DFT results

crystal, symmetry, case, method, remark, result, measured
intermetallic LaPd₅, "P6/mmm, no. 191", -, r²SCAN, -, volume 18.4 A^3/atom, volume 17.97 Å³/atom (diffraction)
lutetium copper zirconium nitride Lu₅Cu₄Zr₁₀N₂₀, "Cm, no. 8", -, "a learned potential, on a structure that the potential relaxed and DFT didn't", -, "mean atomic volume of the structure optimised with a machine-learned potential and not with DFT 12.69 A^3/atom; formation energy from a machine-learning potential on its own relaxed structure without DFT relaxation -1.442 eV atom⁻¹; energy relative to competing phases from a machine-learning potential, on a geometry optimized with the potential but not with DFT 115 meV per atom", -
intermetallic Fe₇Al, "I4/mmm, no. 139", -, r²SCAN, -, magnetic moment 2.20 μ_B/atom, -
cadmium beryllium telluride Cd₃BeTe₄, "P-43m, no. 215", "neutral V_Te defect, Te-rich limit", r²SCAN+rVV10, -, defect formation energy 2.38 eV, -
PdNiSr₂B₂N₂, "P-4m2, no. 115", -, r²SCAN, -, heat of formation -0.91 eV atom⁻¹, -
ordered K₀.₅Li₀.₅Sn, "I4₁/acd, no. 142", -, r²SCAN+rVV10, -, volume 35.5 A^3/atom, -
LiMgPdSn-type AlCoFeTi, -, -, HSE06, -, calculated E_gap 1.45 eV, -
lead bismuth telluride Pb₃BiTe₄, "Pm-3m, no. 221", Hᵢ defect, r²SCAN+rVV10, -, excess volume of the cell with one added H atom over the pristine cell 2.4 Å³; net cell magnetic moment change ΔM for one added H atom 0.00 μB, -
spinel Ti₂LiO₄, "Fd-3m, no. 227", (100) slab, RPBE, "on (100), next to O and Ti", "RPBE energy barrier for dissociative chemisorption of H₂(g) 1.02 eV; H₂ dissociation TS energy (RPBE) 1.02 eV; final-state energy E_FS for H₂ dissociation (adjacent fragments, RPBE) 0.54 eV", -
strontium zirconium oxide Sr₂ZrO₄, "Pbca, no. 61", -, r²SCAN0, -, calculated E_gap 6.42 eV, -
Na₃Ge₅TaO₁₄, "P321, no. 150", (10-11) slab, r²SCAN, -, surface energy per unit area 0.92 J m-2, -
molybdenum selenide Mo₁₆Se₃₁, "R3m, no. 160", spin-unpolarized, r²SCAN+rVV10, -, volume 20.9 A^3/atom, -
calcium lead oxide Ca₂PbO₄, "Pbam, no. 55", -, r²SCAN, -, modulus of rigidity 59 GPa; Young modulus 152 GPa, -
ordered ZnBeSe₁.₅S₀.₅, "C2, no. 5", -, r²SCAN, -, volume 19.0 A^3/atom, -
CaNa₃Cs₄SbTe₃, "C2/m, no. 12", -, HSE06, -, "calculated smallest direct band-gap energy E_g,dir 2.10 eV; calculated electronic band gap E_g with SOC included 1.97 eV", -
intermetallic Co₂NiPt, "P4/mmm, no. 123", -, r²SCAN, -, maximum local magnetic moment 2.08 μB; magnetization 1.21 T; magnitude of the spin polarization at the Fermi level 58 %; energy of the lowest non-ferromagnetic order relative to the ferromagnetic state 27 meV per magnetic atom, -